Simulation summary

formula & space group & system & theory & remark & result & experimental value \\
\hline
tetragonal Li2ClI & I-42d, No. 122 & - & HSE06+BSE & - & binding energy of the lowest direct exciton 0.687 eV; energy of the lowest bright exciton 4.820 eV; refractive index at 589 nm with excitons 1.917 & - \\
orthorhombic cesium nitrate & Pmmn, No. 59 & (100) biaxial strain, ε = +1% & HSE06+BSE & - & binding energy of the lowest direct exciton 4.128 eV & - \\
monoclinic Ba2LaTaO6 & C2/m, No. 12 & - & HSE06+BSE & doubtful & binding energy of the lowest direct exciton 0.605 eV; refractive index at 589 nm with excitons 2.187 & - \\
M-type lutetium tantalate & C2/c, No. 15 & (001) biaxial strain, ε = -1.6% & HSE06+BSE & doubtful & binding energy of the lowest direct exciton 0.735 eV; energy of the lowest bright exciton 5.240 eV; refractive index at 589 nm with excitons 2.198 & - \\
ZnV2O6 & Amm2 & - & HSE06+BSE & - & binding energy of the lowest direct exciton 1.326 eV; energy of the lowest bright exciton 2.230 eV & - \\
tetragonal RbSrH2F & P4/mmm, No. 123 & keeping the RbCaH2F lattice & HSE06+BSE & - & binding energy of the lowest direct exciton 0.695 eV; energy of the lowest bright exciton 2.781 eV; refractive index at 589 nm with excitons 1.915 & - \\
tetragonal KTlH2F4 & I422, No. 97 & - & HSE06+BSE & - & binding energy of the lowest direct exciton 1.457 eV; energy of the lowest bright exciton 5.035 eV; refractive index at 589 nm with excitons 1.726 & - \\
CaSc2ZrO6 & R3 & +3.6% shear strain between [11-20] and [0001] & HSE06+BSE & - & binding energy of the lowest direct exciton 0.886 eV; energy of the lowest bright exciton 5.292 eV; refractive index at 589 nm with excitons 2.132 & - \\
tetragonal ZnAlBO4 & I-4, No. 82 & (001) biaxial strain, ε = +1.6% & HSE06+BSE & - & binding energy of the lowest direct exciton 0.578 eV; energy of the lowest bright exciton 5.673 eV; refractive index at 589 nm with excitons 1.784 & - \\
K2AlH5 & P4/mmm & - & G0W0+BSE & - & binding energy of the lowest direct exciton 0.882 eV; refractive index at 589 nm with excitons 1.740 & - \\
Li2O & P42/mnm & +2% biaxial strain in the (001) plane & HSE06+BSE & - & binding energy of the lowest direct exciton 0.697 eV; energy of the lowest bright exciton 4.180 eV; refractive index at 589 nm with excitons 1.886 & unstrained Li2O (Fm-3m): refractive index = 1.644 (at 589 nm, handbook value) \\
BaHfP2O8 & P-3m1 & -1.5% biaxial strain in the (0001) plane & HSE06+BSE & - & binding energy of the lowest direct exciton 1.060 eV; refractive index at 589 nm with excitons 1.790 & - \\
CsCdTlF4 & I4mm & on the lattice of CsMgTlF4 & G0W0+BSE & - & binding energy of the lowest direct exciton 0.743 eV; energy of the lowest bright exciton 5.471 eV; refractive index at 589 nm with excitons 1.829 & - \\
rhombohedral SrCaC2O6 & R-3, No. 148 & - & HSE06+BSE & - & binding energy of the lowest direct exciton 3.083 eV; energy of the lowest bright exciton 5.659 eV; refractive index at 589 nm with excitons 1.710 & - \\
SnGe3O6 & R3 & - & HSE06+BSE & doubtful: the reference from which the result counts may be unsound & binding energy of the lowest direct exciton 0.360 eV & - \\
tetragonal lithium peroxide & P42/mnm, No. 136 & under 20 GPa & HSE06+BSE & - & binding energy of the lowest direct exciton 3.511 eV & - \\
hexagonal boron nitride & P-6m2, No. 187 & uniaxial strain ε = +1% along [0001] & HSE06+BSE & - & binding energy of the lowest direct exciton 0.707 eV; energy of the lowest bright exciton 5.110 eV; refractive index at 589 nm with excitons 2.172 & unstrained BN (hexagonal, P63/mmc): exciton binding energy = 0.13 eV; unstrained BN (phase not stated): refractive index = 2.14 (ceramic, at 1e+06 nm, at 300 GHz, partly sample-dependent) \\
tetragonal indium(I) tetrafluoroborate & I-42m, No. 121 & - & HSE06+BSE & - & binding energy of the lowest direct exciton 1.295 eV; energy of the lowest bright exciton 4.308 eV; refractive index at 589 nm with excitons 1.750 & - \\
cubic BaSrYAsO6 & F-43m, No. 216 & - & G0W0+BSE & - & binding energy of the lowest direct exciton 0.560 eV; refractive index at 589 nm with excitons 2.021 & - \\
tetragonal Rb2BeO2 & I4/mmm, No. 139 & keeping the K2BeO2 lattice & HSE06+BSE & - & binding energy of the lowest direct exciton 0.865 eV; refractive index at 589 nm with excitons 1.782 & - \\
trigonal silver dicyanamide & P3121, No. 152 & - & HSE06+BSE & - & binding energy of the lowest direct exciton 0.700 eV; energy of the lowest bright exciton 3.871 eV; refractive index at 589 nm with excitons 2.108 & - \\
α-MgH2 & P42/mnm & - & HSE06+BSE & - & binding energy of the lowest direct exciton 0.427 eV; energy of the lowest bright exciton 5.417 eV; refractive index at 589 nm with excitons 2.209 & refractive index = 1.95 (at 589 nm, middle principal value) \\
alpha-quartz SiO2 & P3221 & -2% biaxial strain in the (0001) plane & HSE06+BSE & - & binding energy of the lowest direct exciton 1.210 eV; refractive index at 589 nm with excitons 1.652 & unstrained SiO2 (quartz, P3121): refractive index = 1.553 (at 589.3 nm, 293 K); unstrained SiO2 (α-quartz, P3121): exciton binding energy = 0.6 eV (single crystal, approximate, absorption edge minus first exciton peak) \\
monoclinic Y2B2O4SeS & Cm, No. 8 & - & HSE06+BSE & - & binding energy of the lowest direct exciton 0.820 eV; energy of the lowest bright exciton 3.274 eV; refractive index at 589 nm with excitons 2.175 & - \\
Sr2Nb2O7 & C2/m & on the lattice of Ca2Nb2O7 & HSE06+BSE & - & binding energy of the lowest direct exciton 1.482 eV; energy of the lowest bright exciton 4.416 eV; refractive index at 589 nm with excitons 1.980 & unstrained Sr2Nb2O7 (Cmc21): refractive index = 2.16 (at 589 nm, middle principal value) \\
rhombohedral BaLa2SnO6 & R3, No. 146 & - & HSE06+BSE & doubtful & binding energy of the lowest direct exciton 0.487 eV; refractive index at 589 nm with excitons 2.072 & - \\
cubic Cs2NaAlCl6 & Fm-3m, No. 225 & - & HSE06+BSE & - & binding energy of the lowest direct exciton 1.068 eV; refractive index at 589 nm with excitons 1.804 & - \\
rhombohedral Ag3TiF7 & R3m, No. 160 & - & G0W0+BSE & - & binding energy of the lowest direct exciton 1.107 eV; energy of the lowest bright exciton 2.651 eV & - \\
BeO & F-43m & +3% biaxial strain in the (001) plane, other dimensions held & HSE06+BSE & - & binding energy of the lowest direct exciton 0.599 eV; energy of the lowest bright exciton 8.100 eV; refractive index at 589 nm with excitons 1.834 & unstrained BeO (hexagonal, P63mc): refractive index = 1.719 (293 K); unstrained BeO (wurtzite, P63mc): exciton binding energy = 175 meV \\
hexagonal RbBrF2 & P63/mmc, No. 194 & (0001) biaxial strain, ε = -2% & HSE06+BSE & - & binding energy of the lowest direct exciton 3.582 eV; energy of the lowest bright exciton 3.323 eV & - \\
monoclinic CaClI & C2/m, No. 12 & uniaxial strain ε = +1.5% along [001] & G0W0+BSE & - & binding energy of the lowest direct exciton 1.054 eV; refractive index at 589 nm with excitons 1.858 & - \\
monoclinic YScGe2O7 & C2, No. 5 & (001) biaxial strain, ε = -2.4% & HSE06+BSE & - & binding energy of the lowest direct exciton 0.602 eV; energy of the lowest bright exciton 5.547 eV; refractive index at 589 nm with excitons 1.938 & - \\